Simulation summary

formula & space group & theory & result & lab value \\
\hline
olivine-type beryllium aluminum oxide & - & HSE06+D3 & calculated smallest direct gap 8.65 eV & band gap = 9.0 eV (single crystal, 300 K, estimate from VUV reflection and luminescence excitation spectra) \\
Sr2Co2O5 & Ima2 & LAK & E_form -2.19 eV per atom & - \\
KCl (muriate of potash) & - & BLYP & electronic dielectric constant 2.23 & electronic permittivity = 2.17 (rocksalt, long-wavelength electronic) \\
Al (aluminium) & - & PET-OMat, Reuss's bound at 300 K, on a structure that the potential relaxed and DFT didn't & bulk modulus B_0 65 GPa & bulk modulus = 70 GPa (typical value) \\
FeAl2O4 & Fd-3m & rev-vdW-DF2 & effective isotropic shear modulus μ 71.2 GPa; polycrystalline elastic modulus E 190 GPa; effective isotropic Poisson ratio 0.335; stiffness matrix element C11 244 GPa; stiffness matrix element C12 166 GPa; stiffness matrix element C13 166 GPa & shear modulus = 84 GPa (hercynite spinel), Poisson's ratio = 0.324 (spinel, 298 K, Hill average from single-crystal constants, ultrasonic pulse), C11 = 266 GPa (hercynite, spinel, single crystal, 298 K), C12 = 182.5 GPa (single crystal, MHz ultrasonics) \\
Pr3Ga3Ge2O10S3 & P-62c & r²SCAN0 & unit cell dimension a 10.050 angstrom; lattice constant c 7.393 angstrom & - \\
Bi12TiO20 & I23 & optB86b-vdW & E_form -1.52 eV per atom & - \\
h-terbium indate & - & PBE+D3 & unit cell dimension a 6.335 angstrom; lattice constant c 12.324 angstrom & a = 6.319, c = 12.295 Å (hexagonal YMnO3 type) \\